Simulation summary

[r²SCAN] hexagonal Rh2Se3O9 [P63/m, No. 176], at 300 K: phonon frequency below which 50% of the heat is carried = 42 cm^-1, phonon frequency below which 90% of the heat is carried = 94 cm^-1
[r2SCAN+rVV10] trigonal NbTaBaS6 [P3, No. 143], at 300 K: a-axis lattice thermal conductivity = 0.85 W/mK, lattice thermal conductivity along [010] = 0.85 W/mK, lattice thermal conductivity κ_l in the c direction = 0.58 W/mK
[r²SCAN] MnAlSi [I4mm]: Fröhlich polaron coupling constant for holes = 0.529, polaron binding energy E_p (holes) = 31 meV, m_pol (holes) = 1.4 m_e, mean longitudinal optical phonon energy = 58 meV
[r²SCAN] tetragonal Bi2DyO4Br [P4/mmm, No. 123], at 300 K: phonon frequency below which 50% of the heat is carried = 57 cm^-1, phonon frequency below which 90% of the heat is carried = 283 cm^-1
[r2SCAN+U+rVV10] FeHfCl6 [C2/c]: volume = 24.8 Å3/atom; vs lab value: FeHfCl6 (P-31c): volume = 25.10 Å³/atom (diffraction)
[HSE] paratellurite (tellurium dioxide): ε_∞ = 4.72, refractive index n = 2.17, double refraction = 0.129, sub-gap reflectivity R = 0.137, electronic polarizability α_e = 5.98 Å³ per formula unit; vs lab value: electronic permittivity = 5.38 (alpha, tetragonal paratellurite, single crystal, along c, 300 K, FT-IR reflectance), refractive index = 2.26 (at 633 nm), size of the birefringence = 0.16 (paratellurite, single crystal, at 589 nm)
[HSE06 + SOC] triclinic AlInCu2Se3S [P1, No. 1], conduction electrons: S (300 K, doping 1e+18 cm⁻³) = -259 μV/K, S (300 K, doping 1e+19 cm⁻³) = -97 μV/K, S (300 K, doping 1e+20 cm⁻³) = -27 μV/K
[r²SCAN] SnGeO4 [I41md], at 600 K: a-axis lattice thermal conductivity = 6.5 W/mK, lattice thermal conductivity along [010] = 6.5 W/mK, lattice thermal conductivity κ_l in the c direction = 11 W/mK
[r²SCAN] Mg4As2O [I4/mmm]: electron Fröhlich parameter α_e = 0.937, polaron binding energy E_pol (electron) = 39 meV, conduction-band polaron mass = 0.35 m_e, mean longitudinal optical phonon energy = 41 meV
[HSE06 + SOC] monoclinic magnesium sesquicarbide [C2/m, No. 12], conduction electrons: S (900 K, doping 1e+18 cm⁻³) = -656 μV/K, S (900 K, doping 1e+19 cm⁻³) = -459 μV/K, S (900 K, doping 1e+20 cm⁻³) = -272 μV/K, S (900 K, doping 1e+21 cm⁻³) = -124 μV/K
[r2SCAN+rVV10] tetragonal In2AgAsSe2 [I-4m2, No. 119]: vibrational free energy at 50 K = 22 meV per atom, vibrational free energy at 100 K = 15 meV per atom, vibrational free energy at 200 K = -12 meV per atom, vibrational free energy at 298 K = -51 meV per atom, vibrational free energy at 600 K = -214 meV per atom, vibrational free energy at 1000 K = -489 meV per atom
[r2SCAN+U] orthorhombic GaCoCuO4 [Imma, No. 74], at 300 K: lattice thermal conductivity = 30 W/mK, phonon thermal conductivity of the isotopically pure crystal = 30 W/mK, lattice thermal conductivity κ_L for 100 nm grains = 12 W/mK, lattice heat diffusivity = 9.5 mm²/s, constant-volume heat capacity = 3.10 MJ/(m³ K), specific-heat-weighted anharmonic phonon linewidth in percent of frequency = 1.1